Compound	Space group	Case	experiment	Functional	Remark	Result
rock-salt strontium sulfide	Fm-3m	at 8 GPa	SrS (Fm-3m) at ambient pressure: volume 27.14 Å³/atom (diffraction)	r2SCAN	-	volume per atom 24.6 Å³/atom
rock-salt zirconium carbide	-	-	volume 12.98 Å³/atom (298 K, diffraction)	PBE	-	volume per atom 13.1 Å³/atom
KNbS2	P63/mmc	-	-	HSE06@PBE	-	computed bandgap energy 1.24 eV
Ru2P	Fm-3m	-	-	PBEsol	-	E_form -0.34 eV per atom
WIr2Cu	P4/mmm	-	-	r2SCAN	-	product of resistivity and electron mean free path, averaged over directions 6.117 10⁻¹⁶ Ω m²; bulk resistivity × MFP, basal plane 5.346 10⁻¹⁶ Ω m²; ρ_0 × λ (∥ c) 8.598 10⁻¹⁶ Ω m²; VRH Poisson's ratio 0.295; v_L (polycrystal) 4.956 km s⁻¹; polycrystalline transverse sound velocity 2.672 km s⁻¹
NaCl-type strontium telluride	-	at 0.5 GPa	SrTe (Fm-3m) at ambient pressure: bulk modulus 40 GPa	PBEsol	-	bulk elastic modulus 38 GPa
Ru (ruthenium)	-	-	-	EAM (force field)	-	wavenumber of the lowest-lying optical phonon at the Brillouin zone centre (negative if imaginary) 159.4 1/cm
HfVNbN3	I4mm	-	-	r2SCAN	not the ground state; doubtful	density ρ 9.564 g/cm³; avg. NN distance r_NN 2.109 Å; lattice parameter along the a axis 3.080 Å; lattice constant c 13.33 Å; ⟨d_NN⟩ (V site, 6-fold coordination) 2.206 Å
Hf3ZrN4	Pm-3m	on the lattice of Hf3TiN4	-	LDA (VWN)	-	density of states within about 0.2 eV of the Fermi energy 0.294 states/eV per atom
NaNCO	R3m	-0.75% biaxial strain in the (0001) plane	-	PBEsol	without LO-TO splitting	highest optical phonon frequency at Γ 2272 1/cm
Cu (copper)	-	-	shear modulus 44 GPa (approximate), Young's modulus 130 GPa (fcc, 298 K), C11 168 GPa (fcc, single crystal, 298 K), C12 125 GPa (single crystal, 0 K)	PBEsol	-	density of states within about 0.2 eV of the Fermi energy 0.299 states/eV per atom; average Fermi velocity 10.87 10⁵ m/s; G_VRH 60.30 GPa; Young's modulus E in the Hill approximation 161.7 GPa; single-crystal elastic constant C11 210.3 GPa; single-crystal elastic constant C12 148.7 GPa
L12 Zr3Al	-	-	-	revPBE	-	density of states within about 0.2 eV of the Fermi energy 0.767 states/eV per atom; average Fermi velocity 3.126 10⁵ m/s